According to rigid-ion Morse (force field), Al2O3 in R-3 (+1.6% biaxial strain in the (0001) plane) has a mean atomic volume of 8.8 Å3/atom. In the lab, unstrained Al2O3 (R-3c) shows a volume of 8.50 Å³/atom (diffraction).
According to optB88-vdW, HfSSe in P3m1, trigonal has a mean atomic volume of 24.0 Å3/atom.
According to PET-MAD-S 1.6 (machine-learned potential), HgTlTe in Pnma, orthorhombic (remark: doubtful: it relaxed to a cell whose proportions differ from the given one's by over 8%) has a mean atomic volume of 31.2 Å3/atom.
According to GGA-PBEsol, wurtzite GaSb in P6$_{3}$mc, hexagonal has a mean atomic volume of 28.5 Å3/atom.
At the rev-vdW-DF2 level, Mo$_{4}$S$_{5}$SeTe$_{2}$ in P3m1, trigonal (ε$_{biax}$ = -4.5% in the (0001) plane) shows a mean atomic volume of 18.5 Å3/atom.
According to GGA-PBEsol, HfVTi$_{2}$O$_{8}$ in Cmmm, orthorhombic (+1.6% strain applied along the [100] axis) has a mean atomic volume of 10.8 Å3/atom.
At the PBE+D3 level, LiSbS$_{2}$ in R-3m, rhombohedral shows a mean atomic volume of 20.0 Å3/atom.
According to CHGNet 0.3.0 (machine-learned potential), Y$_{3}$TaO$_{7}$ in C222$_{1}$, orthorhombic has a mean atomic volume of 13.7 Å3/atom. Measurements on Y3TaO7 (C2221) find a volume of 13.17 Å³/atom (diffraction).
According to GGA-PBEsol, In$_{2}$AsP in P3m1, trigonal has a mean atomic volume of 26.8 Å3/atom.
At the optB88-vdW level, CoCu in P3m1 (-1.5% biaxial strain in the (0001) plane) shows a mean atomic volume of 11.1 Å3/atom.
According to r²SCAN, wurtzite GaAs has a mean atomic volume of 22.9 Å3/atom. As measured, GaAs (F-43m) has a volume of 22.59 Å³/atom (diffraction).
At the PET-OMAD-S+D3(BJ) (machine-learned potential) level, In$_{2}$GaAsSb$_{2}$ in Imm2, orthorhombic shows a mean atomic volume of 29.2 Å3/atom.